DFT results

Calculations on MgCdZn₂S₄ [#121] with DFT-r2SCAN yield a bulk modulus K of 68 GPa.
Calculations on the 155Gd Mössbauer spectrum of Fr2RbGdF6 [Fm-3m] with DFT-r2SCAN yield a Gd Mössbauer isomer shift with respect to a source in SmPd₃ of 0.53 mm/s and a Gd Mössbauer quadrupole coupling constant e²qQ of 0.00 mm/s.
With DFT-r2SCAN, we obtain for YNi₄Si [#65] an Y-site Vzz of 8.50 ×10²¹ V/m², an yttrium electric field gradient (EFG) asymmetry parameter of 0.15, a Si-site Vzz of 2.79 ×10²¹ V/m² and a silicon electric field gradient (EFG) asymmetry parameter of 0.08.
Calculations on BaAmO₃ [#15] with r2SCAN shifted to the HSE06 gap yield a refractive index n (λ → ∞) of 2.34, an optical dielectric constant of 5.47, an index of refraction at 589 nm of 2.63, an optical anisotropy Δn in the long-wavelength limit of 0.392, a birefringence value (Δn) at λ = 589 nm of 0.756 and a threshold energy for direct absorption of 1 per micrometer of 2.73 eV.
Calculations on AlSe [#166] with r2SCAN+rVV10 yield an electron DOS effective mass of 1.1 m0, a 300 K effective density of conduction-band states NC of 2.7e+19 cm^-3, a gap to the next-higher conduction band of 1.15 eV, an effective mass of holes of 0.54 m0, a hole density-of-states effective mass of 1.4 m0 and an effective DOS Nv (T = 300 K) of 4.1e+19 cm^-3.
Calculations on Ca₃NiC₄ [#12] with DFT-r2SCAN yield a mean Bader atomic volume of calcium of 13.5 Å3, a mean Bader atomic volume of nickel of 18.2 Å3 and a mean Bader atomic volume of carbon of 16.1 Å3.
Calculations on LaCo₂In [#51] with DFT-r2SCAN yield a formation energy from the elements of -0.22 eV/atom.
With r2SCAN + SOC, we obtain for Hg2MoO3(SeO3) [Pbcm] a spin splitting ΔEVB of 0.00 meV, a VB spin-splitting coefficient α of 0.00 eV Å, a conduction-band spin splitting Δc of 0.00 meV and a SOC-induced spin-splitting parameter α (conduction band) of 0.00 eV Å.
Calculations on ScCuAl₂ [#63] with DFT-r2SCAN yield a partial DOS of Sc 3d states at EF per eV and Sc atom of 0.96, a partial DOS of Cu 3d states at EF per eV and Cu atom of 0.11 and a partial DOS of Al 3p states at EF per eV and Al atom of 0.24.
Calculations on Na₂Y₂B₂TeO₁₀ [#14] with DFT-r2SCAN yield an average volume per atom of 12.1 Å³/atom. When it is measured, the volume is 12.00 Å³/atom (293 K, diffraction).
With r2SCAN+U, we obtain for Ba₂FeF₆ [#64] an electron DOS effective mass of 17 m0, a 300 K effective density of conduction-band states NC of 1.7e+21 cm^-3, an energy of the next same-spin conduction band above the lowest conduction band of 0.00 eV, a ΔE from CBM to opposite-spin CBM of 0.09 eV, a hole density-of-states effective mass of 26 m0 and an effective DOS Nv (T = 300 K) of 3.3e+21 cm^-3.
Calculations on La2YSn [P4/mmm] with DFT-r2SCAN yield an imaginary dielectric function ε2 (interband only) at 0.5 eV of 81, an imaginary dielectric function ε2 (interband only) at 0.75 eV of 51, an imaginary dielectric function ε2 (interband only) at 1 eV of 37, an imaginary dielectric function ε2 (interband only) at 1.25 eV of 29, an imaginary dielectric function ε2 (interband only) at 1.5 eV of 24 and an imaginary dielectric function ε2 (interband only) at 2 eV of 19.
With DFT-r2SCAN, we obtain for MgRhCu₂ [#119] a formation energy from the elements of -0.15 eV/atom.
With DFT-r2SCAN, we obtain for Sc8Ru2Pd [Imm2] an average volume per atom of 20.4 Å³/atom.
Calculations on C₁₄H₁₉N₃ [#4] with r2SCAN+rVV10 yield a first-order pressure coefficient of the electronic gap of -106 meV/GPa, a calculated dE_g/d ln V of 1.20 eV, a calculated change in the smallest direct energy gap per unit volumetric strain of 1.08 eV and a B of 11.3 GPa.
With DFT-r2SCAN, we obtain for Mn₂CoInN [#123] a N-site Vzz of 1.42 ×10²¹ V/m², a nitrogen electric field gradient (EFG) asymmetry parameter of 0.30, an absolute value of eQV_zz/h at the nitrogen nucleus of 0.703 MHz and a position of the highest-frequency peak in the nitrogen NQR spectrum of 0.579 MHz.